When tetragonal Ga₂GeTe₄ in I-4m2, No. 119 is calculated with rSCAN (remark: doubtful: it includes the strain energy of another functional's geometry), the formation energy per atom is -0.06 eV/atom.
When hexagonal Co₃N in P6₃22, No. 182 (+1.6% biaxial strain in the (10-10) plane) is calculated with DFT-r2SCAN, the magnetization M is 0.94 Bohr magnetons per atom.
We ran optB88-vdW on monoclinic SrLaAgSe₃ in C2/m, No. 12 (+1.5% biaxial strain in the (010) plane) and found that its calculated electronic band gap is 0.94 eV.
When tetragonal WRh₂Al in P4/mmm, No. 123 is calculated with DFT-HSE06, the density of states N(E) averaged over approximately EF ± 0.2 eV is 0.202 states/eV per atom, the mean Fermi speed is 8.790 10⁵ m/s, the polycrystalline shear modulus in the Voigt-Reuss-Hill approximation is 162.0 GPa, the Hill Young's modulus EH is 405.9 GPa, the elastic tensor component C11 is 549.2 GPa and the elastic tensor component C12 is 110.5 GPa.
We ran HSEsol on a 2D sheet of VOCl (remark: doubtful: this k-mesh is coarse for a metal) and found that its ionisation energy is 7.16 eV.
When trigonal Hf₂Sn₃Te₁₀ in P-3m1, No. 164 is calculated with rev-vdW-DF2, the atomic volume is 31.5 Å³ per atom.
When hexagonal La₂YScO₆ in P-6m2, No. 187 is calculated with DFT-r2SCAN, the atomic volume is 19.7 Å³ per atom.
We ran DFT-PBEsol on CaCoNiSn2 in I-4m2 and found that its atomic volume is 19.7 Å³ per atom.
When monoclinic CuAg₂Se in C2/m, No. 12 is calculated with DFT-HSE06, the calculated electronic band gap is 0.00 eV.
We ran DFT-r2SCAN on cubic VAl₄ in Im-3m, No. 229 (remark: doubtful) and found that its density of states N(E) averaged over approximately EF ± 0.2 eV is 0.560 states/eV per atom.
We ran r2SCAN+D3(BJ) on C12H4F4Cl2O2 in P-1 (at 2 GPa) and found that its lowest ω_opt(Γ) (< 0 if imaginary) is 47.32 cm^-1.
When trigonal Ag₂ClI in P3m1, No. 156 (+1.5% uniaxial strain along [11-20]) is calculated with GFN1-xTB (tight binding), the atomic volume is 32.0 Å³ per atom.
We ran HSE06+D3 on tetragonal CClN in I4mm, No. 107 and found that its atomic volume is 24.7 Å³ per atom. In the lab, CClN (Pmmn) shows a volume of 21.63 Å³/atom (diffraction).
When tetragonal Rb₂MoOCl₅ in I4mm, No. 107 is calculated with MGGAC, the highest spin moment of any atom is 0.888 μB.
When trigonal Sc₆N in P-31m, No. 162 (on the lattice of Sc6O) is calculated with DFT (LDA), the density of states N(E) averaged over approximately EF ± 0.2 eV is 1.656 states/eV per atom.
We ran DFT-PBEsol on cubic PdP₂ in Pa-3, No. 205 and found that its atomic volume is 15.4 Å³ per atom.
We ran DFT-PBEsol on hexagonal VMoN₂ in P-6m2, No. 187 and found that its incompressibility is 368 GPa.
We ran r2SCAN+rVV10 on C12O12Ru4S4 in I-43m (at 3 GPa) and found that its lowest ω_opt(Γ) (< 0 if imaginary) is 83.77 cm^-1.
When monoclinic Sr₂HfIrO₆ in C2/m, No. 12 (at 10 GPa) is calculated with DFT-PBEsol, the magnetization M is 0.06 Bohr magnetons per atom.
We ran DFT-r2SCAN on tetragonal Ta₄Ru₂NiAl₉ in P4mm, No. 99 (-1.5% biaxial strain in the (001) plane) and found that its strain along the (001) plane normal is 2.065 %.
When orthorhombic Se in Pnnm, No. 58 is calculated with HSE06+D3(BJ), the calculated electronic band gap is 1.83 eV. Experimentally, Se (hexagonal (grey, metallic), P3121) has a band gap of 1.79 eV (300 K).
When cubic In₆Al₂O in Fm-3m, No. 225 (on the lattice of Sc6Al2O) is calculated with DFT-r2SCAN, the longitudinal sound velocity vl (polycrystalline) is 4.172 km s⁻¹, the shear sound speed (polycrystalline) is 1.555 km s⁻¹ and the θD from the mean sound velocity is 196.2 K.
We ran PBEsol+DMFT on trigonal Sc₃TiSn₂N₂ in P3m1, No. 156 (+1.6% biaxial strain in the (0001) plane) and found that its largest local d moment surviving at long times in the paramagnet is 0.167 μB, its largest instantaneous d-shell magnetic moment is 1.576 μB and its ratio of the quasiparticle effective mass to the band mass is 1.106.
When C24H20Si in P-421c is calculated with HSE06+D3, the calculated electronic band gap is 5.06 eV.